| compound | space group | case | functional | atomic volume [Å³ per atom] | experiment |
|---|---|---|---|---|---|
| B5PAsSb3 | R3m | - | SevenNet-0 (machine-learned potential) | 16 | - |
| TiPdGe | P-62m | -1% uniaxial strain along [11-20] | HSE06 | 15 | unstrained TiPdGe (P-62m): volume 15.52 Å³/atom (293 K, diffraction) |